DFT results

DFT (r2SCAN) run on hexagonal KSrCO3F in P-6m2, biaxially strained by -3% in the (0001) plane finished: cell volume per atom = 15.3 Å³/atom; vs experiment: unstrained KSrCO3F (P-6m2): volume 16.07 Å³/atom (293 K, diffraction)
DFT (LDA) run on monoclinic copper zinc aluminum selenide (CuZnAlSe3) in Cm finished: cell volume per atom = 21.0 Å³/atom